formula, space group, system, theory, volume [Å³/atom], observed
cubic TiNiZn2, F-43m, -, r2SCAN, 13, -
cubic Ta2MoFe, Fm-3m, -, r2SCAN, 15, -
orthorhombic PtO2, Cmce, -, rev-vdW-DF2, 12, -
monoclinic Sr3Ta2O8, C2/c, -, r2SCAN, 15, -
In3O, P-3m1, -, r2SCAN, 21, -
monoclinic Sr3Nb4O8Te, P2_1/m, -, r2SCAN, 16, -
beta-Be(OH)2, -, -, r2SCAN, 7, "volume 7.39 Å³/atom (245 K, diffraction)"
monoclinic LuScBr4Cl2, C2/m, -, r2SCAN+rVV10, 30, -
cubic ordered Cd0.25Zn0.75Se, P-43m, -, HSE06, 25, -
Ti6Os5Cd, P4/mmm, -, r2SCAN, 15, -
tetragonal Cr2Nb8Mo4O7, P4/mmm, -, r2SCAN, 13, -
monoclinic Al2GeO5, C2/c, -, r2SCAN, 9, -
hexagonal LiCl, P6_3mc, -, r2SCAN, 20, LiCl (Fm-3m): volume 17.00 Å³/atom (diffraction)
tetragonal Fe9Al3S16, P-4m2, -, r2SCAN, 18, -
orthorhombic PbBi2S4, Pnma, -, HSE06, 26, volume 24.86 Å³/atom (diffraction)
In5ZrO6(OH)6, P1, -, r2SCAN, 10, -
orthorhombic InGa12AlN14, Pmm2, -, r2SCAN, 12, -
cubic RuBe2Si, Fm-3m, -, r2SCAN, 10, -
rhombohedral MoZnGa3, R-3m, -, r2SCAN, 20, -
rhombohedral PtSnS3, R-3, -, r2SCAN+rVV10, 22, -
Al4GeSiAs4, Pmn21, -, HSE06, 23, -
Cs2Te3, Cmc21, -, r2SCAN+rVV10, 45, -
AuCu3-type ScIn3, -, -, r2SCAN, 23, volume 22.18 Å³/atom (diffraction)
orthorhombic K5Cu7O6, Immm, -, HSE06, 20, -
tetragonal In4Ta4O3(CN2)F16, I4mm, ISPIN = 1, HSE06, 22, -
tetragonal Zn3P2, -, -, r2SCAN, 18, volume 18.59 Å³/atom (diffraction)
orthorhombic Au3Sn, Pmmn, -, r2SCAN+rVV10, 19, -
monoclinic Zn10Ni3O16, C2/m, -, r2SCAN, 10, -
rhombohedral CdI, R-3m, -, HSEsol, 37, -
SiSF8, R3, -, r2SCAN+rVV10, 14, -
tetragonal Li4CuHgGe2, P-4m2, -, r2SCAN+rVV10, 14, -
trigonal Au3Hg, P-3m1, -, r2SCAN, 19, -